crystal; space group; functional; remark; result; experiment
Lu5Y5Ni4Pt4Au2Sn2Bi4Sb4; I-4; HSE06; -; calculated minimum vertical gap between the valence and conduction bands 0.40 eV; -
IrAsTe; P2_13; HSE06; -; calculated minimum vertical gap between the valence and conduction bands 2.00 eV; -
TlBaLaSc2Se2S4; Cc; HSE06; -; calculated minimum vertical gap between the valence and conduction bands 2.28 eV; -
CsBiSb; C2/m; r2SCAN+rVV10; -; calculated minimum vertical gap between the valence and conduction bands 0.42 eV; -
CsInTe2; I4/mcm; r2SCAN+rVV10; -; calculated minimum vertical gap between the valence and conduction bands 1.90 eV; -
Zn3BeS4; Pmn2_1; HSE06; -; calculated minimum vertical gap between the valence and conduction bands 4.04 eV; -
Na4Zn3V3O12Cl; P-43n; HSE06; -; calculated minimum vertical gap between the valence and conduction bands 5.11 eV; -
SnGe3S4; R3; HSEsol; -; "calculated minimum vertical gap between the valence and conduction bands 1.99 eV; calculated band gap including spin-orbit coupling 1.81 eV; density 4.21 g/cc; energy relative to competing phases 81 meV atom⁻¹"; Ge0.75Sn0.25S (Pnma): smallest direct gap = 1.43 eV (nanostructure, diffuse reflectance), band gap = 1.4 eV (nanostructure, diffuse reflectance)
Li5Cu4V3S12; P222; HSE06; -; "calculated minimum vertical gap between the valence and conduction bands 2.26 eV; density 2.44 g/cc; energy relative to competing phases 25 meV atom⁻¹"; -
PdPtP4; P2_1/c; HSE06; -; calculated minimum vertical gap between the valence and conduction bands 1.34 eV; -
Mg3Si2O5(OH)4; P31m; HSE06; -; calculated minimum vertical gap between the valence and conduction bands 6.28 eV; -
Sc2In8O11; I4/m; HSE06; -; calculated minimum vertical gap between the valence and conduction bands 2.46 eV; -
BeGaNS; P3m1; r²SCAN; -; calculated minimum vertical gap between the valence and conduction bands 1.04 eV; -
mercury difluoride; P4_2/mnm; r²SCAN; -; calculated minimum vertical gap between the valence and conduction bands 1.86 eV; -
zinc-blende GaSb; F-43m; HSEsol; -; "calculated minimum vertical gap between the valence and conduction bands 0.89 eV; density 5.67 g/cc; energy relative to competing phases -228 meV atom⁻¹"; band gap = 0.68 eV (300 K), density = 5.619 g/cm³ (single crystal, 293 K)
NH4AlGeO4; Pna21; HSE06; -; calculated minimum vertical gap between the valence and conduction bands 5.86 eV; -
AgIn5S8; F-43m; HSE06; -; calculated minimum vertical gap between the valence and conduction bands 1.06 eV; -
CoSe; F-43m; HSE06; -; calculated minimum vertical gap between the valence and conduction bands 2.80 eV; -
TlGaO2; Ima2; HSE06; -; "calculated minimum vertical gap between the valence and conduction bands 3.27 eV; calculated band gap including spin-orbit coupling 2.91 eV"; -
AlMoO4; C2/m; HSE06; -; calculated minimum vertical gap between the valence and conduction bands 2.24 eV; -
Mg2Ti3O8; P-1; PBE0; -; "calculated minimum vertical gap between the valence and conduction bands 5.78 eV; density 3.89 g/cc; energy relative to competing phases 33 meV atom⁻¹"; -
chalcopyrite silver gallium ditelluride; -; HSE06; -; "calculated minimum vertical gap between the valence and conduction bands 1.19 eV; density 5.82 g/cc; energy relative to competing phases -61 meV atom⁻¹"; band gap = 1.32 eV, density = 6.05 g/cm³ (chalcopyrite, X-ray)
SrTa4O11; P6_322; HSE06; -; "calculated minimum vertical gap between the valence and conduction bands 5.21 eV; calculated band gap including spin-orbit coupling 4.88 eV"; -
Sr2La2Ge2O9; P2_1/c; HSE06; -; calculated minimum vertical gap between the valence and conduction bands 5.28 eV; -
Na2AuBi; Cmcm; HSE06; -; calculated minimum vertical gap between the valence and conduction bands 0.70 eV; -
Cs2Cu3SnF12; P21/c; HSE06; -; calculated minimum vertical gap between the valence and conduction bands 4.92 eV; -
InTeBr; P3m1; HSE06; -; "calculated minimum vertical gap between the valence and conduction bands 2.32 eV; calculated band gap including spin-orbit coupling 2.01 eV"; -
Ca4HoO(BO3)3; Cm; HSE06; 4f levels left out; calculated minimum vertical gap between the valence and conduction bands 6.24 eV; -
Ca4SbBr5; C2/m; HSE06; -; calculated minimum vertical gap between the valence and conduction bands 2.06 eV; -
LiAlSiS4; Pc; HSE06; -; calculated minimum vertical gap between the valence and conduction bands 3.71 eV; -
Li2NiIn2O5; C2/c; HSE06; -; calculated minimum vertical gap between the valence and conduction bands 3.19 eV; -
tialite (dialuminium titanium pentaoxide); -; HSE06; -; calculated minimum vertical gap between the valence and conduction bands 5.01 eV; -